First-principles data

formula  symmetry  case  theory  remark  result  experimental value
Ag1 Co2 Cu1 (010)  Cm  7.7 Å thick layer  PW91  -  electronic density of states near the Fermi level (within about 0.2 eV) 0.960 states/eV per atom; spin polarization ratio near the Fermi energy -66.84 %; largest local spin magnetic moment μ_spin 1.792 Bohr magnetons  -
Al2 In4 P3 Sb3  P3m1  V_P⁰ center (site 2 of 3), 36-atom cell, chemical potentials of the pure elements  vdW-DF-C09  doubtful: it includes the strain energy of another functional's geometry  formation enthalpy 2.15 eV  -
Nb1 Se3 Te1 W1  P3m1  Ta_Nb center, 1 of 4 replaced  r2SCAN+rVV10  doubtful: it includes the strain energy of another functional's geometry  energy of substitution 0.25 eV  -
Mo1 Nb1 S8 W2  Cm  -  GGA-PBE  -  electronic density of states near the Fermi level (within about 0.4 eV) 0.224 states/eV per atom  -
Li2MgPb  Fm-3m  neutral Mg vacancy, 32-atom cell, from the pure elements  MACE-MPA-0 (machine-learned potential)  -  formation enthalpy 0.22 eV  -
marcasite-type RuSb2  -  Cu_Ru center, 1 of 8 replaced  r²SCAN  doubtful: the moment doesn't fit the electron count, so bands are partly filled on this k-mesh  M_tot per cell 0.525 Bohr magnetons; largest local spin magnetic moment μ_spin 0.175 Bohr magnetons  -
Bi1 Ge1 Sc1 Te4  -  Bi_Sc⁰ center in a sheet, 28 atoms per supercell  r²SCAN  doubtful  CBM depth below vacuum 4.71 eV  -
N1 Ti1 (110)  -  9.0 Å thick layer  GGA-PBE  -  surface energy σ 2.58 J/m^2  -
Nb1 O6 Pb2 Sc1  Amm2  -  LDA  -  theoretical largest gap near EF 2.632 eV; theoretical energy separation between the highest filled and lowest empty states 2.632 eV  Nb1 O6 Pb2 Sc1 (alloy, Pm-3m): band gap 3.2 eV (optical absorption edge)
La1 P2 Ru2  I4/mmm  -  PET-MAD-S 1.6 (machine-learned potential)  -  cell volume per atom 18.1 Å^3/atom  -
Cr1 Ge1 Mo1 Si1 (001)  P21  14.5 Å thick layer  MACE-MPA-0 (machine-learned potential)  -  surface energy σ 2.49 J/m^2  -
AuGa  -  (001) film, about 13 Å thick, with Sn for the outermost Ga  GGA-PBE  doubtful  electron work function 4.27 eV  -
ordered PbS0.5Se0.5 (11-20)  R-3m  4.2 Å thick layer  HSE  -  ionization energy 5.23 eV  -
C1 N5 Ti6  P-1  F_N center (site 1 of 3), 1 of 10 replaced  GGA-PBEsol  -  electronic density of states near the Fermi level (within about 0.4 eV) 0.408 states/eV per atom  -
laurionite-type HPbOBr (100)  -  7.3 Å thick layer  GGA-PBEsol  -  ionization energy 6.50 eV  -
ordered In0.5Ga0.25Al0.25As (010)  Cm  4.2 Å thick layer  GGA-PBEsol  -  mean NN distance 2.454 angstrom; slab thickness between the outermost nuclei 2.882 angstrom; smallest interatomic separation 2.392 angstrom  -
ferroelectric LiNbO3 (11-20)  -  10.1 Å thick layer  GGA-PBEsol  -  theoretical direct band gap 3.052 eV  bulk LiNbO3 (R3c): smallest direct gap 3.8 eV (single crystal, optical absorption)
Cl1 Na1  -  -  HSE06@PBE  -  theoretical bandgap 6.49 eV  band gap 8.75 eV (at an uncertain temperature)
fluorite-type PtGa2  Fm-3m  Si substituting for Ga, 1 in 16  GGA-PBEsol  -  lattice parameter along the a axis 5.919 angstrom; average distance from the dopant site to its 4 nearest neighbors 2.473 angstrom; ΔV_atom/V_atom -0.538 %  -
H2 O6 P2 Zr1  P-3m1  -  PBE+D3(BJ)  -  lattice parameter along the a axis 5.492 angstrom; lattice constant c 5.369 angstrom; calculated density 2.975 g/cm³; mean NN distance 1.540 angstrom; mean spacing of neighbouring layers 5.369 angstrom  a = 5.418, c = 5.579 Å (diffraction)
Pt1 S2 Se2 Sn1  P2/m  nanosheet, 1L  r2SCAN+rVV10  -  CBM depth below vacuum 4.83 eV  -
Cu2O  Pn-3m  (111) surface, 9.8 Å film  GGA-PBEsol  -  CBM depth below vacuum 4.35 eV  Cu2O (cuprite, Pn-3m): electron affinity 3.1 eV (300 K, approximate value)
ordered Mg1.5Zn0.5Sn0.5Si0.5O4  R3m  -  r2SCAN+D3(BJ)-ATM  doubtful  harmonic average of the effective mass of holes over crystal directions 1.913 m0  -
ordered Si0.5Ge0.5  Pmma  -1.2% biaxial strain in the (100) plane ({110} of the parent cubic lattice)  GGA-PBEsol  -  lattice parameter along the a axis 3.951 angstrom; unit cell dimension b 3.888 angstrom; lattice constant c 5.485 angstrom  -